Simulation summary

crystal  space group  system  measured  theory  remark  ΔEf [eV/atom]
Cd2Be2S3Se  Pmm2  -  -  MS2  doubtful: it includes the strain energy of another functional's geometry  -0.77
HfGeO₄  P2/c, monoclinic  -  -  PBE  doubtful: it includes the strain energy of another functional's geometry  -2.45
ordered Ge₀.₂₅Si₀.₇₅O₂  Imm2, orthorhombic  -  -  MACE-MPA-0 (machine-learned potential)  -  -2.52
ZrSi₅C₃Ge₃  P3m1, trigonal  -  -  revTPSS  doubtful: it includes the strain energy of another functional's geometry  0.18
Si₂Mo₂CN  Cmmm, orthorhombic  -  -  MACE-MPA-0 (machine-learned potential)  doubtful: it relaxed to a cell whose proportions differ from the given one's by over 8%  0.28
NbFeB  P-62m, hexagonal  -  -  r2SCAN  doubtful: it includes the strain energy of another functional's geometry  -0.45
Mo3Sb7  Im-3m  -  -  PBEsol  -  -0.05
NiPtSe₂  P-3m1, trigonal  -  -  MACE-MPA-0 (machine-learned potential)  -  -0.16
Fe₃GaO₆  R3, rhombohedral  -  -  PBEsol  doubtful: it includes the strain energy of another functional's geometry  -1.46
KNbO₃  Amm2, orthorhombic  started as Pm  formation enthalpy -1336 kJ/mol (orthorhombic perovskite, powder, 298 K, oxide melt solution calorimetry with thermochemical cycle)  WC  doubtful: it includes the strain energy of another functional's geometry  -2.61
Mg₂PbSnS₄  Cmmm, orthorhombic  -  -  PBEsol  -  -0.87
MoTi₂NbN₄  P2/m, monoclinic  -  -  rev-vdW-DF2  -  -1.40
SbGaAl₂N₄  P3m1, trigonal  -  -  PET-OMat-S (machine-learned potential)  -  -0.58
MnFeCo2Ni4  Pmm2  -  -  PBE  -  -0.06
Tl₂BC₂  I4/mmm, tetragonal  -  -  PBEsol  -  1.18
LiMg₄As₃  P-6m2, hexagonal  -  -  PET-OMAD-S (machine-learned potential)  -  -0.38
MgGeCS  Pmm2, orthorhombic  -  -  PET-MAD-S 1.6 (machine-learned potential)  -  -0.16
RuWCN  P6₃mc, hexagonal  -  -  r2SCAN  -  0.22
MoTi₂Al₆  C222, orthorhombic  -  -  PBEsol  -  -0.15
FeCoPdRu  Pmmm  -  -  PBEsol  -  0.18
Mo2RuN3  P-6m2  -  -  PBE  doubtful: it includes the strain energy of another functional's geometry  0.00
Sc₂Te₂Se  I-4m2, tetragonal  -  -  PBE  -  -1.10
Re₃C  Cmcm, orthorhombic  -  -  PBEsol  -  0.12
NbMoCo  Ima2, orthorhombic  -  -  LDA  -  -0.12